Computed values

formula; space group; system; functional; remark; incompressibility [GPa]; measured
full-Heusler TiFe2Ge; Fm-3m; -; PET-OMat-S (machine-learned potential); -; 206; -
CdMg4S3Te2; Imm2; -; r²SCAN; -; 50; -
C5H3Cl2HgI2As; C2/c; -; MACE-MPA-0+D3(BJ) (machine-learned potential); -; 11; -
MoCd6; Fm-3m; -; PET-OMat-S (machine-learned potential); -; 72; -
VNiSi; P63/mmc; -; HSE; -; 226; -
Lu3CuSiSe7; P63; -; PET-MAD-S 1.6+D3(BJ) (machine-learned potential); -; 59; -
TiTaNiAl5; P2; -; EAM (force field); doubtful: it relaxed to a cell whose proportions differ from the given one's by over 8%; 95; -
SrYAuS3; P21/m; -; GGA-PBEsol; -; 58; -
SnTe3; P4/nmm; relaxed from P4/nmm; rVV10; -; 43; -
TiOF2; P4/mmm; -; r²SCAN; -; 145; -
Y4AsSb2Se; P2/m; -; GGA-PBEsol; -; 74; -
YTaN2O; Ima2; -; MACE-MPA-0 (machine-learned potential); -; 188; -
Ti2NbGe2; P4/mbm; -; GGA-PBEsol; -; 160; -
NbSb; P213; -; PET-OMat-S (machine-learned potential); -; 132; -
TaRuFeIn; F-43m; constrained to the TaRuFeAl lattice; r²SCAN; -; 344; -
Cs3Au2I; P4/mmm; -; vdW-DF2; -; 12; -
Hf2TaB6; P6/mmm; -; PET-MAD-S 1.6 (machine-learned potential); -; 217; -
ReFe2Si; Fm-3m; -; PET-OMat-S (machine-learned potential); -; 262; -
TiMoAs; P-62m; -; MACE-MPA-0 (machine-learned potential); -; 198; -
RhIn2; I4/mcm; -; BLYP; -; 50; -
Bi2S2Se; R3m; -; r2SCAN+D3(BJ); -; 35; -
V5CuFe4; P4/mmm; -; rVV10; -; 206; -
CsPdO6Br; P312; on the lattice of CsPdO6I; GGA-PBEsol; -; 41; -
YInCu2Te4; P2/m; -; MACE-MPA-0+D3(BJ) (machine-learned potential); -; 43; -
LiAg2BiCl6; R3; -; PET-MAD-S 1.6 (machine-learned potential); -; 31; -
B20 PtAl; -; -; r²SCAN; -; 204; -
ScInGaAlO6; R3; -; GGA-PBEsol; -; 144; -
CaLaAlSn; Amm2; -; r²SCAN; -; 49; -
SrCu4Ge3; P4/mmm; -; GGA-PBEsol; -; 94; -
SrAu5; P6/mmm; -; r²SCAN; -; 104; -
Pd9NiAg2; P4/mmm; -; PET-OMat-S (machine-learned potential); -; 151; -
SnGe3Te4; Pmmm; -; GGA-PBEsol; -; 53; SnGe3Te4 (alloy, R3m): bulk modulus 34 GPa (resonant ultrasound spectroscopy at room temperature)